Simulation summary

compound, symmetry, case, method, remark, cell volume per atom [Å3/atom], lab value
Cu₅TeY, P4/mmm, -, PBEsol, doubtful: two programs disagree under PBEsol, 16.9, -
In6WO12, R-3, -3% biaxial strain in the (0001) plane, r2SCAN, -, 11.9, unstrained In6WO12 (R-3): volume = 12.19 Å³/atom (diffraction)
MgSSe₄Zn₄, R3m, -, r2SCAN, -, 22.7, -
N₄TaV₂Zr, P2/m, -, PBEsol, -, 9.8, -
Cu₂I₆Te, R3̄, -, rVV10, -, 35.7, -
Mg₃MnY₂, P4/mmm, -, r2SCAN, doubtful: it relaxed to a cell whose proportions differ from the given one's by over 8%, 24.7, -
ZrWCoSi2, I-4m2, +3% biaxial strain in the (110) plane, BEEF-vdW, -, 16.0, -
Al₅Mg, P1, -, MACE-MPA-0 (machine-learned potential), doubtful, 17.4, -
BaEu₄Na, P4/mmm, -, PBEsol, -, 41.0, -
AgMgP, P4/nmm, -, r2SCAN, -, 17.6, -
PbReF6, R-3, -, MACE-MPA-0 (machine-learned potential), -, 20.9, -
CsCl-type LuZn, -, -, PBEsol, -, 20.2, volume = 21.27 Å³/atom (diffraction)